| formula | space group | system | theory | remark | result | measured |
|---|---|---|---|---|---|---|
| ScNbSi2 | Pmc21 | - | GGA-PBEsol | - | DOS within ~0.2 eV of EF 0.267 states/eV per atom | - |
| GeS | - | 2D slab | GGA-PBEsol | - | unit-cell parameter a 3.744 Å; average nearest-neighbor distance ⟨dNN⟩ 2.376 Å; thickness d from the bottommost to the topmost atom 2.408 Å; shortest Ge nearest-neighbour distance 2.376 Å; longest center-to-vertex distance in the Ge coordination polyhedron 2.510 Å | - |
| PtTaAs2Br2 | Pm | +0.5% uniaxial strain along [010] | PBE+D3(BJ) | - | longest center-to-vertex distance in the Ta coordination polyhedron 2.866 Å | - |
| VTiW2O8 | Pmmm | +3% biaxial strain in the (001) plane | GGA-PBE | doubtful | volume per atom 11.4 Å^3/atom | - |
| ScLaO3 | P3m1 | - | LDA | - | softest optical mode frequency at q = 0 (negative if unstable) 140.4 cm⁻¹; direction-averaged optical dielectric constant 5.125; n_avg (long-wavelength limit, mean over directions) 2.264; linear birefringence (e-ray index minus o-ray index) -0.053 | ScLaO3 (Pnma): refractive index 2.15 (film, ellipsometry at 400 nm) |
| WNbC2 | Pmm2 | - | LDA | doubtful: it includes the strain energy of another functional's geometry | heat of formation -0.24 eV per atom | - |
| GaInSb2 | P3m1 | -2.4% biaxial strain in the (10-10) plane | GGA-PBEsol | - | energy difference ΔE with respect to the unstrained lattice 10.96 meV per atom; mean in-plane stress σ∥ (positive = tensile) -2.265 GPa | - |
| SnGe | Pm | - | GGA-PBE | - | DOS within ~0.4 eV of EF 0.082 states/eV per atom | - |
| ReWS4 | P-6m2 | at 6 GPa | r2SCAN+rVV10 | - | unit-cell parameter a 3.130 Å; unit-cell edge length c 11.64 Å; mass per unit volume 8.380 g cm⁻³; average nearest-neighbor distance ⟨dNN⟩ 2.386 Å | - |
| ZnCdMg2O4 | P4/mmm | - | r2SCAN+rVV10 | - | average electron effective mass 0.23 m_0 | - |
| Ni3PdGe2Si2 | Pm | - | revPBE | - | DOS within ~0.2 eV of EF 0.329 states/eV per atom | - |
| Rb2Ca2AsSb | P4mm | +0.5% biaxial strain in the (001) plane | GGA-PBEsol | - | softest optical mode frequency at q = 0 (negative if unstable) 40.59 cm⁻¹ | - |